Computed values

According to vdW-DF2, orthorhombic GdCu2 (Imma) (+3% (001) biaxial strain) has a net magnetic moment of 2.37 μB per atom.

According to DFT (r2SCAN), monoclinic La3Ru2Si3 (C2/m) has a density of states within about 0.2 eV of the Fermi level of 0.385 states/eV per atom.

According to DFT (r2SCAN), rock-salt SnSb (Fm-3m) has a density of states within about 0.2 eV of the Fermi level of 0.389 states/eV per atom, a mean Fermi velocity of 14.43 10⁵ m/s, a shear modulus (Hill average) of 30.36 GPa, a Young's modulus (Hill average) of 77.48 GPa, a Poisson's ratio (Hill average) of 0.276 and a longitudinal speed of sound in a polycrystal of 3.772 km/s.

According to rev-vdW-DF2, trigonal Nb3Al2Mo4 (P-3m1) has a density of states within about 0.2 eV of the Fermi level of 0.654 states/eV per atom.

At the DFT (LDA) level, rhombohedral KCuF6 (R-3) shows a lowest optical phonon at the zone centre (negative if imaginary) of 117.3 cm⁻¹.

At the hybrid DFT (HSE06) level, tetragonal Lu2CrAlO6 (P4/mmm) (remark: not the ground state) shows a density of 8.502 g/cm³, a mean distance to the nearest neighbour of 1.992 Å, a lattice constant a of 5.243 Å, a lattice constant c of 3.729 Å and a mean distance from the Lu site to its 12 nearest neighbours of 2.627 Å.

At the hybrid DFT (HSE06) level, Sc2IrNi2Pt (C2/c) (remark: doubtful: it includes the strain energy of another functional's geometry) shows an energy relative to the C2/m order of 16.27 meV/atom.

At the SevenNet-l3i5 (machine-learned potential) level, rhombohedral La2PdAuO6 (R-3) shows a formation energy of -1.79 eV per atom.

At the DFT (r2SCAN) level, rhombohedral MgCd2Zn4Te7 (R3m) (at 4 GPa) shows a volume of 28.9 Å³ per atom.

At the HISS level, orthorhombic Ag7Cu (Cmmm) shows a density of states within about 0.2 eV of the Fermi level of 0.212 states/eV per atom.

At the DFT (LDA) level, rhombohedral MnS (R-3m) shows a net magnetic moment of 0.00 μB per atom.

According to OFR2, tetragonal PdAu6Ga (I4/mmm) has a volume of 16.6 Å³ per atom.

According to DFT (LDA), CaPb2Te3 (I4/mmm) (remark: doubtful) has a hole mass (harmonic mean over directions) of 0.135 m_e.

At the hybrid DFT (HSE06) level, KZrTe2 (R3m) shows a lowest optical phonon at the zone centre (negative if imaginary) of 91.65 cm⁻¹.

According to hybrid DFT (HSE06), tetragonal Ba4AsTe2Br (I4/mmm) (using the Ba4SbTe2Br cell parameters) has an elastic constant C33 of 45.60 GPa, an elastic constant C44 of 12.07 GPa, a Poisson's ratio (Hill average) of 0.234, a longitudinal speed of sound in a polycrystal of 3.096 km/s, a transverse speed of sound in a polycrystal of 1.825 km/s and an elastic Debye temperature of 171.8 K.

At the DFT (r2SCAN) level, rhombohedral Ti3NbC2N2 (R3m) (uniaxial [11-20] strain of -1.5%) shows a volume of 10.0 Å³ per atom.

At the rVV10 level, triclinic C10H22MnN4O16P4 (P-1) (at 5 GPa) shows a net magnetic moment of 0.09 μB per atom.

According to HSE06+D3, monoclinic HfPtSSe3 (Pm) has a bulk modulus of 32 GPa.

Measurements on unstrained ZnS (16-layer polytype, P63mc) find a volume of 19.78 Å³/atom (diffraction). At the Stillinger-Weber (force field) level, hexagonal ZnS (P63mc) (uniaxial [1-100] strain of +0.75%) shows a volume of 19.8 Å³ per atom.

At the LAK level, trigonal Zr3S2Se2Te2 (P-3m1) shows a density of states within about 0.2 eV of the Fermi level of 0.117 states/eV per atom.

According to BEEF-vdW, tetragonal ScTaRuIn (P4mm) has a lowest optical phonon at the zone centre (negative if imaginary) of 84.86 cm⁻¹.

According to PET-OMat-S (machine-learned potential), cubic MoRu12 (Im-3) has a lowest optical phonon at the zone centre (negative if imaginary) of 108.8 cm⁻¹.

According to PBEsol+DMFT, monoclinic GdCoC2 (Cc) has a largest lasting moment of a d shell in the paramagnet of 0.107 μB, a largest instantaneous moment of a d shell of 1.415 μB and a mass enhancement of the quasiparticles of 1.206.

According to DFT-PBEsol, rhombohedral Ru2CoNi2Al3 (R3m) has a density of states within about 0.2 eV of the Fermi level of 0.761 states/eV per atom, a spin polarisation near the Fermi level of -48.40 % and a largest spin moment on one atom of 1.675 μB.

According to DFT (r2SCAN), monoclinic ReSnTeS2Se (Cm) (biaxially strained by +3% in the (010) plane, cell otherwise fixed) has a computed band gap of 0.00 eV.

According to hybrid DFT (HSE06), tetragonal LuSc2ZnN (P4/mmm) has a density of states within about 0.2 eV of the Fermi level of 0.287 states/eV per atom, a shear modulus (Hill average) of 86.13 GPa, a Young's modulus (Hill average) of 203.7 GPa, an elastic constant C11 of 209.7 GPa, an elastic constant C12 of 66.85 GPa and an elastic constant C13 of 44.50 GPa.

At the DFT (r2SCAN) level, Y2MnFe3Ge4 (C222) shows a net magnetic moment of 1.00 μB per atom.

At the DD-r2SCANH level, tetragonal Cs2SI2Br4 (I4/mmm) shows a computed smallest direct gap of 2.824 eV.

At the optB86b-vdW level, monoclinic RuSe4 (C2/m) shows a density of states within about 0.2 eV of the Fermi level of 0.326 states/eV per atom.

According to DFT-PBEsol, PtRhCo8 (P4/m) (+3% biaxial strain in the (001) plane) (remark: doubtful) has an energy relative to the unstrained cell of 14.61 meV/atom.

At the rVV10 level, monoclinic ordered PdSe0.5S1.5 (P21) (biaxially strained by -2.4% in the (001) plane, cell otherwise fixed) shows a computed band gap of 0.00 eV.

According to PET-OMat-S (machine-learned potential), rhombohedral Ta7Mo (R-3m) has a volume of 17.9 Å³ per atom.